compound & space group & case & functional & remark & result & measured \\
\hline
pyrochlore V$_2$Y$_2$O$_7$ & - & ε$_{biax}$ = +2.25% in the (111) plane, all other strains zero & HSE & - & largest on-site spin moment 1.015 μB & - \\
MoClI$_3$ & P6$_3$mc, No. 186 & same cell size and shape as HfClI$_3$ & HSE06+D3 & - & net spin moment 0.4 Bohr magnetons per atom & - \\
Ni$_3$Co$_3$Ge$_2$Si$_4$ & Pm, No. 6 & under 8 GPa pressure & r²SCAN & - & volume per atom 11 Å³ per atom & - \\
AgAlTiSe4 & I-4 & - & GGA-PBEsol & - & strong-absorption onset (α = 10 μm⁻¹) 1.585 eV; reflectivity at 589 nm 35.27 %; 589 nm refractive index 3.432; optical constant k at λ = 589 nm 1.251; 193 nm refractive index 1.779; optical constant k at λ = 193 nm 1.683 & - \\
AuPd$_2$Ta & I4/mmm, No. 139 & - & HSE & - & ΔH$_f$ -0.4 eV/atom & - \\
TaCr$_3$Cu$_2$S$_8$ & R$\bar{3}$m, No. 166 & 120° spin structure & HSE & - & largest on-site spin moment 2.702 μB; relative energy (ferromagnetic start = 0) 31.46 meV per Cr atom & - \\
AlCuTe$_2$ & I$\bar{4}$2d, No. 122 & +3% (001) biaxial strain & r²SCAN & - & volume per atom 28 Å³ per atom & - \\
AgBSe$_2$ & I$\bar{4}$2d, No. 122 & - & PET-OMat-S (machine-learned potential) & doubtful: the cell is unstable against strain in DFT & elastic constant C$_{11}$ 109.7 GPa; elastic constant C$_{12}$ 62.50 GPa; elastic constant C$_{13}$ 59.34 GPa; elastic constant C$_{33}$ 78.79 GPa; elastic constant C$_{44}$ -183.3 GPa & - \\
AlPtV & P6$_3$/mmc, No. 194 & spin-restricted & r²SCAN & - & density of electronic states g(E) within roughly 0.4 eV on either side of the Fermi level 1.028 states/eV per atom; energy relative to the ferromagnetically initialized configuration 167.7 meV per V atom & - \\
PtIrGe$_2$Si$_2$ & R$\bar{3}$m, No. 166 & -1.2% (0001) biaxial strain & r²SCAN & - & density of electronic states g(E) within roughly 0.2 eV on either side of the Fermi level 0.201 states/eV per atom; ⟨σ$_∥$⟩ (tension positive) -2.485 GPa & - \\
KCN & R3m & - & BLYP & - & CBM effective mass 0.95 m₀ & - \\
CoRhSr$_2$Si$_2$ & P$\bar{4}$m2, No. 115 & - & PET-OMat-S (machine-learned potential) & - & wavenumber of the lowest-lying optical phonon at the Brillouin zone centre (negative if imaginary) 77.26 1/cm & - \\
Co$_4$Fe$_3$ & R3, No. 146 & - & r²SCAN & - & mass per unit volume 8.487 g/cm³; mean nearest-neighbour distance 2.465 Å; unit cell dimension a 6.632 Å; c-axis lattice parameter 6.215 Å; ⟨d$_{NN}$⟩ (Co site, 12-fold coordination) 2.511 Å & - \\
Sn$_6$SiC & P3m1, No. 156 & - & mBEEF & - & density of electronic states g(E) within roughly 0.2 eV on either side of the Fermi level 0.232 states/eV per atom & - \\
In$_2$Ag$_2$MgSr & P$\bar{3}$m1, No. 164 & -0.5% (0001) biaxial strain & GGA-PBEsol & doubtful & E(ε) − E(0) 0.589 meV/atom & - \\
Al$_2$SrP$_2$ & P6$_3$/mmc, No. 194 & - & GGA-PBEsol & - & volume per atom 22 Å³ per atom & - \\
Zn$_2$RaP$_2$ & P$\bar{3}$m1, No. 164 & - & PET-MAD-S 1.6 (machine-learned potential) & - & volume per atom 23 Å³ per atom & - \\
ordered Hg$_{0.2}$Zn$_{0.4}$Cd$_{0.4}$S$_{0.2}$Te$_{0.8}$ & P1, No. 1 & P1 atomic arrangement with 67% mixed pairs & HSE & - & energy relative to the ordered C2 structure -0.296 meV/atom & - \\
In$_4$Ga$_3$As$_4$Sb$_3$ & R3m, No. 160 & -1% (0001) biaxial strain & HSE & - & calculated bandgap energy 0.5 eV & - \\
ordered Mg$_{0.5}$Hg$_{0.5}$GeP$_2$ & I$\bar{4}$, No. 82 & -2.4% [001] uniaxial strain & WC & - & CBM effective mass 0.12 m₀ & - \\
tetragonal TiSrO$_3$ & I4/mcm, No. 140 & under 3 GPa pressure & r²SCAN & - & volume per atom 12 Å³ per atom & TiSrO3 (I4/mcm) at ambient pressure: volume 11.84 Å³/atom (diffraction) \\
fcc Ir & - & - & vdW-DF-cx & - & volume per atom 14 Å³ per atom & volume 14.15 Å³/atom (diffraction) \\
Ni$_3$Ag$_3$Co$_2$ & Amm2, No. 38 & - & GGA-PBEsol & - & net spin moment 0.6 Bohr magnetons per atom & - \\
MgZrPd2 & Cmmm & - & GGA-PBEsol & - & volume per atom 17 Å³ per atom & - \\
Sb2InSn & P4/mmm & -3% biaxial strain in the (001) plane, other dimensions held & PBEsol+D3(BJ)-ATM+SOC & doubtful: the k-mesh, or the interpolation on it, may be too coarse & density of electronic states g(E) within roughly 0.2 eV on either side of the Fermi level 0.445 states/eV per atom; average band velocity magnitude at E$_F$ 9.499 10⁵ m/s & - \\
FeS6F2 & P-1 & spins alternating (100) planes & r2SCAN0 & - & largest on-site spin moment 3.703 μB & - \\
Zn$_5$Cd$_2$Te$_7$ & R3m, No. 160 & - & OFR2 & - & calculated bandgap energy 1.0 eV & - \\
RbPtF6 & R-3m & - & SevenNet-l3i5 (machine-learned potential) & - & elastic constant C$_{44}$ 2.33 GPa; isotropic Poisson ratio (VRH) 0.342; polycrystalline longitudinal sound velocity 2.039 km s⁻¹; transverse elastic wave velocity in the polycrystal 0.999 km s⁻¹; Debye temperature (elastic) 129.8 K & - \\
NbSrNO$_2$ & P4mm, No. 99 & - & r²SCAN & - & polycrystalline shear modulus in the Voigt-Reuss-Hill approximation 54.22 GPa; Young's modulus (Voigt–Reuss–Hill average) 136.3 GPa; relative energy E$_{rel}$ (reference: Ima2 structure) 23.61 meV/atom; isotropic Poisson ratio (VRH) 0.257; polycrystalline longitudinal sound velocity 5.555 km s⁻¹ & - \\
CoFeTi$_{10}$ & I4/mmm, No. 139 & - & SevenNet-0 (machine-learned potential) & - & elastic constant C$_{44}$ 30.80 GPa; isotropic Poisson ratio (VRH) 0.419; polycrystalline longitudinal sound velocity 5.533 km s⁻¹; transverse elastic wave velocity in the polycrystal 2.069 km s⁻¹; Debye temperature (elastic) 278.2 K & - \\
powellite (MoCaO$_4$) & - & +1.6% (100) biaxial strain & r²SCAN & - & harmonic average of the effective mass of holes over crystal directions 2.169 m₀; E(ε) − E(0) 2.467 meV/atom; ⟨σ$_∥$⟩ (tension positive) 2.137 GPa & - \\
Zn$_4$RbAs$_3$ & P4/mmm, No. 123 & - & HSE & - & calculated minimum direct band gap 0.689 eV & band gap 0.58 eV (polycrystal, Arrhenius fit of intrinsic resistivity above 595 K) \\